Simulation summary

monoclinic indium gallium aluminum nitride InGa6AlN8 in No. 6, -0.5% biaxial strain parallel to (010) by GFN1-xTB (tight binding) => V/N 13.3 Å³/atom
CrSSe, 2D form, keeping the VSSe lattice by MS2 => electronic density of states near the Fermi level (within about 0.2 eV) 0.497 states/eV per atom, spin polarisation near the Fermi level 68.72 %, largest local spin magnetic moment μ_spin 2.404 μ_B
calomel (HgCl), +2% biaxial strain parallel to (100) by LDA => strain energy Es 2.173 meV/atom, mean in-plane stress σ∥ (positive = tensile) 0.716 GPa
zinc-blende GaAs in F-43m, +3% uniaxial strain along [110] by PBE => V/N 24.1 Å³/atom; vs experiment: unstrained GaAs (F-43m): volume 22.59 Å³/atom (diffraction)
hexagonal scandium nitride ScN in No. 194, starting model isostructural with NiAs by MACE-MPA-0 (machine-learned potential) => B0 184 GPa; vs experiment: ScN (Fm-3m): bulk modulus 221 GPa (powder, synchrotron XRD in a diamond anvil cell to 53.9 GPa)
trigonal gallium aluminum phosphide GaAlP2 in No. 156, keeping the GaAlAs2 lattice by PBE => average nearest-neighbor distance 2.481 angstrom, P-site bond length averaged over the 4 nearest neighbours 2.486 angstrom
rhombohedral magnesium copper sulfide MgCu4S5 in No. 160 by MACE-MPA-0 (machine-learned potential) => formation energy per atom -0.39 eV atom⁻¹
CaCu5-type YCo5 by LDA => electronic density of states near the Fermi level (within about 0.2 eV) 1.758 states/eV per atom, spin polarisation near the Fermi level -63.99 %, largest local spin magnetic moment μ_spin 1.405 μ_B; vs experiment: ordered moment 1.72 μB (CaCu5 type, for Co, 3g site, neutron diffraction)